Calculated properties

Calculations on In replacing Cd (In_Cd) in defect chalcopyrite CdAl2Te4 (1 of 5 replaced) with DFT-PBE yield a theoretical largest Eg near the Fermi energy of 1.211 eV and a theoretical highest occupied to lowest unoccupied eigenvalue gap of 0.000 eV. With DFT-r2SCAN, we obtain for the (110) surface of Heusler LiPd2Ga (space group Fm-3m) (10.5 Å film) a work function Φ of 4.22 eV. With DFT-PBEsol, we obtain for a neutral Pb antisite on the Mg site (Pb_Mg) in MgPbO2 (space group P4/nmm) (supercell size: 32 atoms) an average outward displacement of the defect's nearest neighbors of 0.060 angstrom and a maximum change in position of a host atom of 0.471 angstrom. With DFT-PBE, we obtain for CrFeB8 (space group P2/m) (remark: doubtful) a density of electronic states g(E) within roughly 0.2 eV on either side of the Fermi level of 0.188 states/eV per atom. Calculations on CdZn5S6 (space group P3m1) with DFT (LDA) yield a polycrystalline shear modulus in the Voigt-Reuss-Hill approximation of 32.10 GPa, a Hill-averaged Young's modulus of 85.12 GPa, an elastic modulus C11 of 124.3 GPa, an elastic modulus C12 of 61.70 GPa, an elastic modulus C13 of 51.51 GPa and an elastic modulus C33 of 158.0 GPa. Calculations on a neutral O vacancy (V_O) in Ba2BiSbO4Cl2 (space group Amm2) (supercell size: 30 atoms) with DFT-HSE06 yield a theoretical largest Eg near the Fermi energy of 2.402 eV and a theoretical highest occupied to lowest unoccupied eigenvalue gap of 2.402 eV. With rev-vdW-DF2, we obtain for a two-dimensional structure of Ge2PBr (space group Pmn21) (layer count 2) an ionization potential (IP) of 5.67 eV. With DFT-PBE, we obtain for a neutral Sc vacancy in O3-NaScO2 (space group R-3m) (28-atom cell, from the pure elements) (remark: doubtful: it includes the strain energy of another functional's geometry) a formation energy E_f of 12.76 eV. With PET-OMat-S (machine-learned potential), we obtain for the (0 0 1) CoPd surface (space group Fd-3m) (d_slab = 7.5 Å) an E_surf of 1.66 J/m2. Calculations on the (1 0 0) InCu3O2 surface (space group P2) (d_slab = 13.7 Å) with DFT-PBE yield a work function Φ of 3.98 eV. Calculations on the (11-20) Y2CH2 surface (space group P-3m1) (d_slab = 5.4 Å) with DFT-PBE (remark: doubtful) yield a work function Φ of 2.63 eV. With DFT-PBE, we obtain for antifluorite potassium hexachloroplatinate(IV) a cell length a of 9.980 angstrom, a density of 3.247 g/cm^3, a mean NN distance of 2.609 angstrom and a minimum atomic pair distance r_min of 2.345 angstrom. When it is measured, a = 9.655 Å (20 K, diffraction) and the density is 3.499 g/cm³ (cubic, 297 K). With DFT (LDA), we obtain for the (11-20) CaAl2PbSi surface (space group P3m1) (d_slab = 4.3 Å) (remark: doubtful: it includes the strain energy of another functional's geometry) an E_surf of 0.76 J/m2. With DFT-PBE, we obtain for the (101) surface of ZnIn2 (space group I4/mcm) (6.5 Å film) an E_surf of 0.44 J/m2. Calculations on the (010) surface of InAlN2 (space group Cm) (6.6 Å film) with PET-OMat-S (machine-learned potential) yield an E_surf of 1.53 J/m2. With SevenNet-l3i5 (machine-learned potential), we obtain for ordered K0.5Na0.5BiHf2O6 (space group Pmm2) an atomic volume of 14.3 Å³/atom. Calculations on Nb2VB3 (space group I4/mmm) with PET-OMat-S (machine-learned potential) yield an E_form of -0.48 eV atom⁻¹. With BLYP, we obtain for CaMgCdS3 (space group P-62m) a conduction-band effective mass of 0.24 m_e. With HSE06@PBE, we obtain for corundum-type In2O3 (space group R-3c) a theoretical direct gap Eg,dir of 2.720 eV. When In2O3 (Ia-3) is measured, the band gap is 2.6 eV. With DFT-PBE, we obtain for C replacing N (C_N) (next to 3 V) in Sb3V3N8 (space group R3) (1 of 16 replaced) a cell length a of 10.02 angstrom, a lattice constant c of 7.358 angstrom, a ⟨dNN⟩ (dopant site, 3-fold coordination) of 2.006 angstrom and a per-atom volume change ΔV/V0 of 0.914 %. With DFT-PBE, we obtain for SnPbGe2 (space group R3m) a density of electronic states g(E) within roughly 0.2 eV on either side of the Fermi level of 0.124 states/eV per atom. Calculations on a neutral H interstitial defect (H_i) in Ge3Si6C (space group Cm) (supercell size: 30 atoms) with DFT-PBEsol (remark: doubtful) yield a total spin moment ms of the cell of 0.408 Bohr magnetons and a highest spin magnetic moment among all atomic sites of 0.060 Bohr magnetons. With DFT-r2SCAN, we obtain for the neutral Hg self-interstitial (Hg_i) in CdHg2SeTe2 (space group P3m1) (supercell size: 24 atoms) a theoretical highest occupied to lowest unoccupied eigenvalue gap of 0.000 eV. Calculations on scandium tantalate (ScTaO4) (space group C2/c) with HSE03 yield a theoretical direct gap Eg,dir of 5.262 eV. Calculations on a neutral Ge antisite on the Si site (Ge_Si) (next to 4 Si) in GeSi2 (space group I-4m2) (silicon-rich, 30 atoms/cell) with MACE-MPA-0 (machine-learned potential) yield a formation energy E_f of -0.01 eV. With DFT-PBEsol, we obtain for Bi replacing Si (Bi_Si) (site 4 of 4) in Sn2Si4C5Ge (space group P3m1) (25% Bi-doped) a density of electronic states g(E) within roughly 0.4 eV on either side of the Fermi level of 0.056 states/eV per atom. With SevenNet-0 (machine-learned potential), we obtain for a neutral In antisite on the As site (In_As) in In3AsSb2 (space group P3m1) (vs. pure elements, 24 atoms/cell) a formation energy E_f of 0.98 eV. Calculations on Sc3Ga2N5 (space group C2/m) with DFT-PBEsol yield an atomic volume of 10.5 Å³/atom. With DFT-PBE, we obtain for SrPd2As2 (space group P4/nmm) a density of electronic states g(E) within roughly 0.2 eV on either side of the Fermi level of 0.527 states/eV per atom. Calculations on the (1 0 0) FeNiB2 surface (space group Pmn21) (d_slab = 4.6 Å) with DFT-PBE (remark: doubtful) yield a work function Φ of 5.06 eV. Calculations on a neutral Na vacancy (V_Na) (site 1 of 3) in Na14Mn2O9 (space group P-3) (supercell size: 25 atoms) with DFT-PBEsol (remark: doubtful) yield a theoretical largest Eg near the Fermi energy of 0.359 eV. With WC, we obtain for the (10-10) surface of MnNiTe2 (space group P-3m1) (3.5 Å film) a net spin moment of 0.98 μ_B/atom.